Simulation summary

We ran BLYP on Zr2GaN in P6_3/mmc, hexagonal (on the lattice of Ti2GaN) and found that its theoretical band-gap energy is 0.00 eV. When K2TiNbO6 in Fm-3m, cubic is calculated with MVS, the theoretical band-gap energy is 0.00 eV. We ran r2SCAN+D3(BJ) on 4H-tin disulfide (at 2 GPa) and found that its theoretical band-gap energy is 1.36 eV. In experiments on SnS2 (4-layer polytype, P63mc) at ambient pressure, the band gap is 2.22 eV (optical absorption). When ordered Hg0.8Zn0.2S in I-4m2, tetragonal (+1% uniaxial strain along [100], other dimensions held) is calculated with DFT-HSE06, the theoretical band-gap energy is 0.73 eV.